First-principles data

CaThBr6 (Pmma) | HSEsol+SOC | calculated Eg 3.07 eV
LaSF (P-6m2), (11-20) surface, 8.2 Å film | LDA | calculated Eg 1.83 eV [measured: bulk LaSF (P4/nmm): band gap = 2.71 eV (powder, diffuse reflectance)]
TiTaCo2Ni4 intermetallic (Pmm2) | BEEF-vdW | calculated Eg 0.00 eV
YFBr2 (P63/mmc), two-dimensional (2D) nanosheet, 3-layer-thick film | HSE06+D3 | calculated Eg 5.19 eV